Calculated properties

compound  symmetry  case  method  remark  result  measured
CoBr2  P-3m1  -  rev-vdW-DF2  -  unit cell dimension a 3.679 Å; unit cell dimension c 6.053 Å; crystal density 5.120 g/cc; mean nearest-neighbour distance 2.564 Å  a = 3.728 Å (CdI2 type), density = 4.909 g/cm³ (hexagonal, 298 K)
BST50  Fm-3m, cubic  -  LDA  doubtful  hole conductivity effective mass (directional harmonic mean) 1.148 mₑ  -
Hf2MoN3  P-3m1, trigonal  -  PBE  -  crystal density 12.22 g/cc; mean nearest-neighbour distance 2.222 Å; unit cell dimension a 3.202 Å; unit cell dimension c 7.578 Å; average Mo-site bond length (6 nearest neighbors) 2.227 Å  -
Pt2Ni2GeSi3  Pm  +0.8% biaxial strain in the (001) plane  PBEsol  -  unit cell dimension a 5.364 Å; b 3.533 Å; unit cell dimension c 5.843 Å; crystal density 9.963 g/cc; mean nearest-neighbour distance 2.351 Å; shortest Ni–X distance (X in the first shell) 2.287 Å  -
BaCaF2Cl2  P4mm  -  SevenNet-0 (machine-learned potential)  -  bulk elastic modulus 45 GPa  -
K2Na2PBr  P4mm, tetragonal  -  LDA  -  mean atomic volume 28 Å3/atom  -
Cs2LiBiI6  P4/mmm, tetragonal  -  PET-OMat-S (machine-learned potential)  -  E_form -1.1 eV/atom  -
AuCu3Sn4  P2/m  -  PBEsol  -  near-Fermi-level density of states (DOS, window half-width ≈ 0.2 eV) 0.321 states/eV per atom  -
TaRuN2  P-6  at 3 GPa  PBE  -  near-Fermi-level density of states (DOS, window half-width ≈ 0.4 eV) 0.644 states/eV per atom  -
Sr2TiRuO6  I4/m, tetragonal  -  SevenNet-0 (machine-learned potential)  -  E_form -2.5 eV/atom  -
ErCoAuB2  I-4m2, tetragonal  constrained to the ErCoCuB2 lattice  PBEsol  -  near-Fermi-level density of states (DOS, window half-width ≈ 0.2 eV) 1.579 states/eV per atom; spin polarization near the Fermi level -65.33 %; largest single-site spin moment (m_max) 2.630 μB  -
CoPt2Si6  Immm, orthorhombic  -  PBEsol  -  E_form -0.6 eV/atom  -
ordered Sc0.5Al0.5N  P3m1, trigonal  under 4 GPa pressure  PBE  -  computed min. direct gap 3.220 eV  -
magnesium germanium nitride  P3m1, trigonal  constrained to the MgSiN2 lattice  mBJ  -  computed energy gap 1.8 eV  MgGeN2 (Pna21): band gap = 4.28 eV (film, optical transmittance)
CaSrTiZrO6  F-43m, cubic  -  PBEsol  -  computed min. direct gap 2.430 eV  -
Sr4HgCdGe2  R-3m, rhombohedral  -3% biaxial strain parallel to (11-20)  PBE  -  mean atomic volume 30 Å3/atom  -
SiGeO4  I-4m2  -  GW (G0W0@PBE)  -  computed min. direct gap 6.187 eV  -
Mo2CoAl  F-43m, cubic  -  MACE-MPA-0 (machine-learned potential)  -  aggregate compressional wave velocity VP 6.128 km/s; shear sound speed (polycrystalline) 2.749 km/s; Debye characteristic temperature from elastic data 383.6 K  -
SrAlGa  P-6m2, hexagonal  -  PBEsol  -  mean atomic volume 26 Å3/atom  -
rock-salt LaO  Fm-3m  -  PBEsol  -  mean atomic volume 17 Å3/atom  -
MgCdHg2Te4  Pmm2, orthorhombic  [001] axis strained uniaxially by -0.75%  HSE06@PBE  -  computed min. direct gap 0.993 eV  -
In3AlGa2N6  P31m, trigonal  [0001] axis strained uniaxially by -1.5%  GFN1-xTB (tight binding)  -  mean atomic volume 15 Å3/atom  -
Ti2MoWCN  Imm2, orthorhombic  +1.5% (001) biaxial strain, out-of-plane dimension fixed  PBE  -  mean nearest-neighbour distance 2.039 Å; shortest C–X distance (X in the first shell) 2.054 Å; largest C–ligand distance in the first coordination shell 2.172 Å  -
cubic GeTe  Fm-3m  -  revPBE  -  computed energy gap 0.5 eV  GeTe (distorted rock salt, R3m): band gap = 0.6 eV